[PBEsol] YSc2InN4 (Pmmm, No. 47): theoretical smallest valence-to-conduction band gap at the same k-point = 0.686 eV
[HSE06+D3(BJ)] Ti3SO5 (P31m, No. 157): mean atomic volume = 13.2 Å³ per atom
[PBEsol] CsRbPbBrI3 (Imm2, No. 44): average high-frequency dielectric constant = 4.282, isotropically averaged refractive index n(λ → ∞) = 2.069
[PBEsol] Sc3As2S (Immm, No. 71), (100) plane strained biaxially by -3%, remaining dimensions unchanged: lowest ω_opt(Γ) (< 0 if imaginary) = 112.5 1/cm
[PBEsol] V3Mo (Fm-3m): density of states within about 0.2 eV of the Fermi energy = 1.395 states/eV per atom, average Fermi velocity = 4.257 10⁵ m/s, Drude plasma energy ħω_p averaged over directions = 7.973 eV, ⟨ρλ⟩ (orientational average) = 4.128 10⁻¹⁶ Ω m²
[r2SCAN] chalcostibite copper antimony disulfide, ε_biax = -1% in the (001) plane: lattice parameter along the a axis = 6.022 Å, b lattice parameter = 3.754 Å, unit cell dimension c = 14.69 Å, theoretical density = 4.990 g/cm^3, mean NN distance = 2.320 Å, shortest Cu–neighbor distance in the first coordination shell = 2.274 Å [experiment: CuSbS2 (orthorhombic chalcostibite, Pnma): a = 6.021, b = 3.802, c = 14.501 Å (powder XRD, on the paper's own axes); unstrained CuSbS2 (chalcostibite, Pnma): density 4.95 g/cm³]
[r2SCAN] CaIn2Ga2 (P-3m1): ρλ along the c-axis = 17.86 10⁻¹⁶ Ω m²
[r2SCAN+D3(BJ)] ZrSnS2Se2 (Cm, No. 8) (remark: without LO-TO splitting): ω_max(Γ) = 317 1/cm
[optB88-vdW] MgZn4SSe4 (I-4m2, No. 119), +1% axial strain in the [001] direction: mean atomic volume = 23.4 Å³ per atom
[r2SCAN] HfZr2SiO8 (I-42m, No. 121): low-frequency dielectric constant = 20.3
[HSE06] RbC2O2 (C2/m, No. 12): theoretical smallest valence-to-conduction band gap at the same k-point = 4.356 eV
[rVV10] SnSiSe4 (P-1, No. 2) (remark: doubtful: it relaxed to a cell whose proportions differ from the given one's by over 8%): maximum phonon frequency at Γ (simulation cell) = 341.1 1/cm
[PBEsol] PdPt3Ge4 (Pm, No. 6): density of states within about 0.4 eV of the Fermi energy = 0.280 states/eV per atom, Hill-averaged shear modulus GH = 61.37 GPa, isotropic Young's modulus in the Voigt–Reuss–Hill (VRH) scheme = 163.3 GPa, maximum phonon frequency at Γ (simulation cell) = 250.4 1/cm, energy relative to the composition-weighted average of PtGe and PdGe in their Pnma forms = -8.264 meV atom⁻¹, polycrystalline Poisson's ratio ν (Hill average) = 0.331
[r2SCAN] Ti2TaCd (Fm-3m, No. 225): electron mean free path λ (300 K) = 2.096 nm
[LDA] BaSrGa4O8 (P-31m, No. 162) (remark: doubtful): hole conductivity effective mass (directional harmonic mean) = 2.866 m0
[LDA] VTe2 (R3m), on the lattice of TaTe2: theoretical E_gap = 0.00 eV